Computed values

Task: estimate the r²SCAN result for MnPtCo4 (space group Cmmm).
Answer: volume 12 Å³/atom

Q: What does MS0 give for Cr2Rh3 (space group I4/mmm)?
A: The volume is 13 Å³/atom.

Task: estimate the r²SCAN result for LaAu2ScO4 (space group C2/m).
Answer: volume 17 Å³/atom

Task: estimate the SevenNet-l3i5 (machine-learned potential) result for TaCr3Al2C2 (space group P3m1).
Answer: volume 12 Å³/atom

Q: What does GGA-PBEsol give for SrCaZnP2 (space group Cmc21)?
A: The volume is 23 Å³/atom.

Q: What does PET-OMat-S (machine-learned potential) give for Cu2ZnPbS2Se2 (space group P1)?
A: The volume is 23 Å³/atom.

Q: What does PET-OMat-S (machine-learned potential) give for CoVO4 (space group Cmmm)?
A: The volume is 10 Å³/atom.

Task: estimate the EAM (force field) result for FeCoPd6 (space group P4/mmm).
Answer: volume 14 Å³/atom

Task: estimate the HSE06+D3 result for C10H8Br2F2Sb2Pt (space group P-1) (-1% biaxial strain in the (100) plane).
Answer: volume 14 Å³/atom

Q: What does HSE give for NbW4 (space group I4/m)?
A: The volume is 16 Å³/atom.

Q: What does GGA-PBEsol give for CoSnF6 (space group I4/m) (no spin)?
A: The volume is 14 Å³/atom.
Measurements on CoSnF6 (R-3) find a volume of 13.65 Å³/atom (diffraction).

Task: estimate the MACE-MPA-0 (machine-learned potential) result for WPt2Al4 (space group R-3m).
Answer: volume 16 Å³/atom

Q: What does GGA-PBEsol give for Ta3W2Mo3 (space group Pmmm) (+2% biaxial strain in the (001) plane)?
A: The volume is 17 Å³/atom.

Q: What does r2SCAN+D3(BJ) give for C8H10 (space group P21/c)?
A: The volume is 8 Å³/atom.
In the lab, it shows a volume of 9.18 Å³/atom (160 K, diffraction).

Q: What does HSE give for NiWO4 (space group P2/c)?
A: The volume is 11 Å³/atom.
In the lab, it shows a volume of 10.65 Å³/atom (diffraction).

Q: What does optB88-vdW give for ZrTaSTe3 (space group P3m1) (-3% biaxial strain in the (0001) plane)?
A: The volume is 26 Å³/atom.